DFT results

## ordered Hf0.75Ti0.25P, (11-20) film, roughly 7 Å in thickness, outermost P sites occupied by As
HSEsol results
calculated energy band gap: 0.00 eV

## PbIn2O4 (C2/m)
LDA results
calculated energy band gap: 0.00 eV

## Ba2In6Sn (10-10) (P-3m1), 11.7 Å thin film
PBEsol results
calculated energy band gap: 0.00 eV

## La3Si2C2 (I4/mmm), (100) surface, 9.5 Å film
vdW-DF3-opt1 results
calculated energy band gap: 0.00 eV

## AlSc2Zn3 (P63/mmc)
r2SCAN results
calculated energy band gap: 0.00 eV

## AsC2SnTa4 (P-6m2)
HSE06 results
calculated energy band gap: 0.00 eV

## ordered Cs0.2K0.8H (010) (C2/m), 8.1 Å thin film
r2SCAN results
calculated energy band gap: 2.99 eV

## BaIn4O8Pb (P2/m)
HSE06 results
calculated energy band gap: 0.93 eV

## NNi6Zn2 (111) (Fm-3m), 4.2 Å thin film
r²SCAN+rVV10 results
calculated energy band gap: 0.00 eV

## CrCs2Cu2Te4 (C2/m)
PBEsol+DMFT results
calculated energy band gap: 0.00 eV

## Ni4Sn2YZn (R-3m)
PBEsol results
calculated energy band gap: 0.00 eV

## zincblende CdSe (110), 6.5 Å thin film
PBEsol results
calculated energy band gap: 1.46 eV
measured: bulk CdSe (sphalerite, F-43m): band gap 1.7 eV (300 K, direct)

## InNi3Pt4 (Pmmm)
r²SCAN+rVV10 results
calculated energy band gap: 0.00 eV

## CoHfSi (100) (I4/mmm), 7.4 Å thin film
HSE06 results
calculated energy band gap: 0.00 eV

## Hf2CrN3 (Immm)
HSE06 results
calculated energy band gap: 0.00 eV

## Ca2CdAsSb (Cmc21), (100) surface, 4.4 Å film
HSEsol results
calculated energy band gap: 0.84 eV

## AgAu2Zn (P4/mmm)
PBEsol results
calculated energy band gap: 0.00 eV

## CoMoTiV (F-43m)
PBEsol results
calculated energy band gap: 0.00 eV

## CsGaBr4 (Pnma)
HSE12 results
calculated energy band gap: 5.14 eV

## perovskite CoF3Na (100), 11.2 Å thin film
HSE06 results
remark: not the ground state
calculated energy band gap: 4.75 eV

## N4W3Zr3 (100) (C2), 7.8 Å thin film
HSE12s results
calculated energy band gap: 0.00 eV

## Sc5Fe (C2/m)
HSE06 results
calculated energy band gap: 0.00 eV

## Se4Sn5 (010) (P21/c), 5.7 Å thin film
HSE06 results
calculated energy band gap: 0.00 eV

## C6Hf5Sc, (010) film, thickness ≈ 10 Å, indexed as {110} in the underlying cubic cell, Zr substituted for the outermost Hf
PBEsol results
calculated energy band gap: 0.00 eV

## IrSiY2 (010) (Amm2), 8.3 Å thin film
r2SCAN results
calculated energy band gap: 0.00 eV

## AgNiSe3 (010) (C2/m), 5.8 Å thin film
BEEF-vdW results
calculated energy band gap: 0.00 eV

## Hf2AlB6, (10-10) film, about 9 Å thick ({11-20} on the underlying hexagonal axes), with Nb for the outermost Hf
PBEsol+DMFT results
calculated energy band gap: 0.00 eV

## Ba2MgSi2O7 (P-421m)
DD-RSH-CAM results
calculated energy band gap: 8.42 eV
measured: Ba2MgSi2O7 (phase not stated): band gap 7.44 eV (approximate, host of Eu-doped phosphor, photoluminescence excitation)

## Al2Se5 (Cc)
mTASK results
calculated energy band gap: 2.70 eV

## BiGaO3 (11-20) (R-3), 10.3 Å thin film
HISS results
calculated energy band gap: 4.50 eV

## AgLaZn2 (100) (Pnma), 10.5 Å thin film
BLYP results
calculated energy band gap: 0.00 eV

## alpha-Fe2O3 (R-3c)
HSE06 results
calculated energy band gap: 2.30 eV
measured: optical gap 2.15 eV (roughly, at room temperature, from the reflectance spectrum, on a powder)